Computed values

At the PBE+D3(BJ) level, a sheet of alpha-SnO (P4/nmm) (3 layers) shows a cleavage energy E_cl of 0.58 J m-2.
According to MACE-MPA-0 (machine-learned potential), a neutral Si antisite on the Mo site (SiMo) in MoWSi4 (P4/mmm, no. 123) (24-atom cell, from the pure elements) has a ΔE_f of 4.85 eV.
According to DFT (r2SCAN), Mo2PbCaO8 (I-4, no. 82) has a ΔE_f of -2.36 eV atom⁻¹.
At the DFT (PBE) level, Nb2LiNaO6 (R3, no. 146) shows a mean atomic volume of 11.8 Å^3/atom.
In the lab, undoped ZrO2 (P21/c) shows a band gap of 5.5 eV. At the DFT-LDA level, a neutral O vacancy (VO) (4-fold site) in monoclinic zirconium oxide (24-atom cell) shows a computed width of the largest electronic gap close to E_F of 2.181 eV and a computed HOMO-LUMO gap of 0.902 eV.
According to DFT-LDA, NiTiSi (P-62m, no. 189) (remark: doubtful: it includes the strain energy of another functional's geometry) has a ΔE_f of -0.73 eV atom⁻¹.
At the DFT (PBEsol) level, a (001)-oriented AlMg surface (P2/m, no. 10) (7.6 Å film) shows a mean nearest-neighbor separation of 2.892 angstrom, a slab thickness between the outermost nuclei of 5.285 angstrom and a minimum atomic pair distance r_min of 2.845 angstrom.
According to DFT-LDA, SnSiGe2 (Cm, no. 8) has a computed bandgap energy of 0.00 eV.